compound; space group; system; theory; remark; result; measured
Ir4Pt6Ni2CuAu3; P1, #1; P = 1.5 GPa; r2SCAN; -; "cell length a 4.727 Å; lattice parameter b 5.480 Å; lattice constant c 9.926 Å; mass density 19.30 g/cm^3; nearest-neighbor distance averaged over all atoms 2.636 Å; minimum distance from Pt to its nearest neighbors 2.621 Å"; -
C18H10Cl2O2S2; P-1, #2; P = 3 GPa; LDA; doubtful; me* 4.58 m_0; -
Sc2Zr3Co2; C2/m, #12; P = 4.5 GPa; r2SCAN; -; density of states N(E) averaged over approximately EF ± 0.2 eV 1.039 states/eV per atom; -
GeH3Cl; Cmc2_1, #36; P = 1 GPa; r²SCAN+D3(BJ)-ATM; -; calculated smallest direct gap 5.255 eV; -
2H-WTe2; P63/mmc; +1.5% uniaxial strain along [11-20]; vdW-DF-C09; -; "E(ε) − E(0) 2.686 meV atom⁻¹; σ (uniaxial, tension positive) 2.015 GPa"; -
ZnAl4As4S; R3m, #160; -; PET-OMAD-S (machine-learned potential); -; lowest Γ-point phonon frequency excluding acoustic modes (imaginary reported as negative) 47.86 cm^-1; -
Y4Hf2As5P; Cm, #8; +1.2% axial strain in the [010] direction; PBEsol; -; volume 21.8 Å3/atom; -
SrBa3Au4; P3m1, #156; -; PET-OMAD-S (machine-learned potential); -; enthalpy of formation -0.55 eV/atom; -
Pb2CdS3; Immm; -; PET-OMat-S (machine-learned potential); -; volume 25.0 Å3/atom; -
Cs2TlAlCl6; Fm-3m, #225; constrained to the Cs2TlRhCl6 lattice; HLE17; -; calculated smallest direct gap 4.980 eV; -
C4Br4S3; P-1, #2; P = 3 GPa; HSE06+D3; -; me* 1.19 m_0; -
PbHfO3; R-3, #148; -; PBE0-1/3; -; calculated E_gap 5.16 eV; PbHfO3 (perovskite, Pbam): band gap 3.4 eV (optical measurement)
Co2Al2Pb; P-3m1, #164; -; PET-OMat-S (machine-learned potential); -; "GH 53.78 GPa; VRH Young's modulus 140.4 GPa; elastic stiffness coefficient c11 190.8 GPa; elastic stiffness coefficient c12 101.2 GPa; elastic stiffness coefficient c13 68.75 GPa; elastic stiffness coefficient c33 224.0 GPa"; -
Ba2FePbO6; Fm-3m, #225; -; HSE06; not the ground state; net magnetic moment μ 0.40 μ_B/atom; -
TaWCo6; I4mm, #107; -; SevenNet-0 (machine-learned potential); -; "elastic stiffness coefficient c44 98.75 GPa; Hill-averaged Poisson ratio 0.382; longitudinal wave speed cL in a polycrystal 5.297 km/s; transverse elastic wave velocity in the polycrystal 2.318 km/s; Debye temperature (elastic) 341.0 K"; -
Rb2Ga2As2O; C2/m, #12; constrained to the Rb2In2As2O lattice; r2SCAN; -; median optical excitation energy 3.778 eV; -
Cd3Hg2S3Te2; I-4m2, #119; -; r2SCAN; -; "elastic stiffness coefficient c33 58.52 GPa; elastic stiffness coefficient c44 13.53 GPa; Hill-averaged Poisson ratio 0.385; longitudinal wave speed cL in a polycrystal 3.309 km/s; transverse elastic wave velocity in the polycrystal 1.433 km/s; Debye temperature (elastic) 156.3 K"; -
TaFeGa5; P4/mmm, #123; -; r2SCAN; -; volume 15.1 Å3/atom; -
BaZn2; C2/c; -; BEEF-vdW; -; calculated E_gap 0.00 eV; -
SrNiPdSn; P-6m2, #187; -; SevenNet-0 (machine-learned potential); -; "GH 24.74 GPa; VRH Young's modulus 63.42 GPa; elastic stiffness coefficient c11 121.5 GPa; elastic stiffness coefficient c12 52.01 GPa; elastic stiffness coefficient c13 24.14 GPa; elastic stiffness coefficient c33 49.22 GPa"; -
YCo2Si2; I4/mmm, #139; -; OFR2; -; density of states N(E) averaged over approximately EF ± 0.2 eV 0.523 states/eV per atom; -
CsLiSn4Cl10; I422, #97; -; r2SCAN; doubtful; me* 0.55 m_0; -
AgIn2PSe2; I-4m2, #119; -; sX-LDA; -; calculated E_gap 0.63 eV; -
Sr2Ir2GeSi; P4mm; -; TPSS; -; "R(589 nm) 42.48 %; refractive index at 589 nm 2.481; 589 nm extinction coefficient 2.266; refractive index at 193 nm 1.483; 193 nm extinction coefficient 1.677"; -